| Formula | Space group | Theory | Mean atomic volume [Å^3/atom] | experiment |
|---|---|---|---|---|
| Fe$_{2}$Mn | No. 164 | DFT (PBEsol) | 10.7 | - |
| TiO$_{2}$ | No. 62 | DFT (PBEsol) | 16.5 | TiO2 (P42/mnm): volume = 10.41 Å³/atom (diffraction) |